DFT results

| compound | symmetry | system | theory | remark | result | experiment |
|---|---|---|---|---|---|---|
| SrV2O(PO4)2 | Pnma, No. 62 | - | r²SCAN+U | - | shear modulus 45 GPa; E-modulus 118 GPa | - |
| Li2VO3(OH) | P21, No. 4 | - | r²SCAN+rVV10 | - | shear modulus 20 GPa; E-modulus 52 GPa | - |
| LiNi2Ge2 | P-3m1, No. 164 | (12-32) face, non-spin-polarized | r2SCAN | - | surface energy per unit area 1.11 J m⁻² | - |
| NiAs-type MgTe | P63/mmc | no spin | r²SCAN+rVV10 | - | ΔE_f -1.01 eV atom⁻¹ | MgTe (wurtzite, P63mc): formation enthalpy = -209.3 kJ/mol (298 K) |
| La3PaO7 | Cmcm, No. 63 | - | r²SCAN+rVV10 | or more | effective electron mass m_n* in the direction of largest mass 50 m₀ | - |
| Ni2Pt4Si3 | I4/mmm, No. 139 | - | r2SCAN | - | net spin moment 0.00 μB per atom | - |
| K2NiCu4F2 | P4/nmm, No. 129 | - | r2SCAN | - | calculated bandgap energy 0.00 eV | - |
| Cd2SiS4 | Pnma, No. 62 | - | r2SCAN | - | mass per unit volume 4.09 g/cm³; energy relative to competing phases 26 meV/atom; E_coh 3.42 eV atom⁻¹ | - |
| Be2Ge2As3P | C2, No. 5 | - | r2SCAN | - | shear modulus 61 GPa; E-modulus 147 GPa | - |
| CaCuSb | P63/mmc, No. 194 | - | r2SCAN | - | net spin moment 0.00 μB per atom | - |
| YPt2Cu7Au3 | Imm2, No. 44 | (110) face | r2SCAN | - | surface energy per unit area 1.33 J m⁻² | - |
| Ca2CrTc2O12 | P21, No. 4 | - | r2SCAN | - | equilibrium crystal shape (ECS) elongation 1.04; ⟨γ⟩_Wulff 0.29 J m⁻²; E_f of a 5 nm nanoparticle -2.078 eV atom⁻¹; Wulff crystal sphericity 0.88 | - |
| MnAs2 | Pnnm | (110) surface | r2SCAN | - | surface energy per unit area 0.99 J m⁻² | - |
| In3(PO4)2 | I-43d | - | r2SCAN | - | cell volume per atom 13.4 A^3/atom | volume = 13.34 Å³/atom (293 K, diffraction) |
| Cs6InGaNb8W8O48 | P1, No. 1 | non-spin-polarized | r²SCAN+U | - | mass per unit volume 5.80 g/cm³ | - |
| Hf3TiPo2 | Pmma, No. 51 | - | r²SCAN+D4 | - | ΔE_f -0.36 eV atom⁻¹ | - |
| SnO2 | Pnma | - | r2SCAN | - | bulk modulus 78 GPa | bulk modulus = 417 GPa (PbCl2 type) |
| Sb2S3 | R-3m, No. 166 | (0001) face | r²SCAN+rVV10 | - | surface energy per unit area 0.15 J m⁻² | - |
| ZnPt2Ru3O12 | Cmmm, No. 65 | double counting: following, kelvin: 600, wavelength: 633 | r²SCAN+DMFT at 600 K with no U on the anions | - | paramagnetic gap from the DMFT optics calculation 0.0 eV; DMFT reflectance at 633 nm 33 %; DMFT absorption coefficient at 633 nm 30.9 per μm; DMFT optical conductivity integrated up to 0.5 eV, normalized to the band-structure value 100 %; DMFT solar absorptance of a flat metal surface 63 %; DMFT luminous transmittance of a 10 nm thick metallic film 49 % | - |
| MgO | P-6m2, No. 187 | (20-21) face | r2SCAN | may be polar | surface energy per unit area 1.85 J m⁻² | MgO (Fm-3m): mean surface energy = 1 J/m² (298 K, in vacuum) |
| VMnP | Pnma, No. 62 | (210) face | RPBE | - | DFT (RPBE) adsorption energy for N* -1.05 eV | - |
| Sr19O18(O2) | P4/nnc | - | r2SCAN | - | net spin moment 0.00 μB per atom | - |
| RhIrPt | P-3m1 | - | r2SCAN | - | cell volume per atom 14.4 A^3/atom | - |
| Ga3AlP4 | I-42m, No. 121 | (102) face | r2SCAN | - | surface energy per unit area 0.95 J m⁻² | - |
| V28O43 | P2, No. 3 | - | r2SCAN | - | mass per unit volume 4.79 g/cm³; energy relative to competing phases 41 meV/atom; E_coh 6.18 eV atom⁻¹; density of states at the Fermi energy 0.21 per eV per atom | - |
| MnCoNiSi | F-43m, No. 216 | - | r2SCAN | - | largest local moment 3.55 μB; saturation magnetization 1.50 T; magnitude of the spin polarization at the Fermi level 7 %; ferromagnetic stabilization energy relative to the lowest competing magnetic order 103 meV per magnetic atom | - |
| PtSbSiS4Br3 | P-1, No. 2 | substitutional boron on the silicon site (B_Si) | r²SCAN+rVV10, against HSE06's band edges | - | E_C − E_D 1.68 eV; acceptor energy level E_A measured from the top of the valence band 1.16 eV; min(E_T − E_V, E_C − E_T) for the deepest defect level 1.01 eV; photon energy at the acceptor emission maximum 0.83 eV; classical energy barrier to non-radiative capture at the defect 0.52 eV | - |
| Zn3Ge5Re4O6N10 | R3m, No. 160 | - | PBEsol | - | net spin moment 0.00 μB per atom | - |
| Th2PaP4 | I-42d, No. 122 | (103) face | r2SCAN | - | surface energy per unit area 1.29 J m⁻² | - |
| V3Ni6Al | P21/m, No. 11 | - | r2SCAN | - | net spin moment 0.00 μB per atom | - |
| La2AlIrO6 | P21/c, No. 14 | - | r2SCAN | - | cell volume per atom 11.8 A^3/atom | - |
| ZrGe8Si3Se24 | P1, No. 1 | (100) face, slab: large | the study of adsorption in HSE06 (starting from r²SCAN+rVV10's structures) | - | HSE06 adsorption energy of CO -0.61 eV | - |